orthorhombic NaScSi$_2$O$_6$ (Pbcn) | r2SCAN | high-frequency dielectric constant ε$_∞$ (r2SCAN) 2.96
orthorhombic Li$_4$Cu$_2$S$_3$ (Cmcm) | r2SCAN | high-frequency dielectric constant ε$_∞$ (r2SCAN) 4.86
α-zirconium nitride chloride (Pmmn) | r2SCAN | high-frequency dielectric constant ε$_∞$ (r2SCAN) 5.00; vs observed: ZrNCl (R-3m): electronic permittivity = 5 (in the basal plane, optical reflectivity)
orthorhombic dicalcium aluminate (Ca$_2$Al$_2$O$_5$) (Pmc2$_1$) | r2SCAN | high-frequency dielectric constant ε$_∞$ (r2SCAN) 3.22
KBiCl2F6 (P63/mmc) | r2SCAN | high-frequency dielectric constant ε$_∞$ (r2SCAN) 2.15
cubic Fr$_2$NaAcCl$_6$ (Fm$\bar{3}$m) | r2SCAN | high-frequency dielectric constant ε$_∞$ (r2SCAN) 2.56
rhombohedral Li$_2$GeTeO$_6$ (R3) | r2SCAN | high-frequency dielectric constant ε$_∞$ (r2SCAN) 3.32
rhombohedral TiNb$_3$O$_6$ (R$\bar{3}$) | r2SCAN | high-frequency dielectric constant ε$_∞$ (r2SCAN) 9.38
hexagonal Na$_4$Cu$_4$Se$_3$S (P$\bar{6}$m2) | r2SCAN | high-frequency dielectric constant ε$_∞$ (r2SCAN) 7.44
rhombohedral SbOCl$_5$ (R3) | r2SCAN | high-frequency dielectric constant ε$_∞$ (r2SCAN) 3.30
orthorhombic Ba$_3$Pb$_2$O$_7$ (Cmcm) | r2SCAN | high-frequency dielectric constant ε$_∞$ (r2SCAN) 5.36
cubic Cs$_2$CuScCl$_6$ (Fm$\bar{3}$m) | r2SCAN | high-frequency dielectric constant ε$_∞$ (r2SCAN) 3.76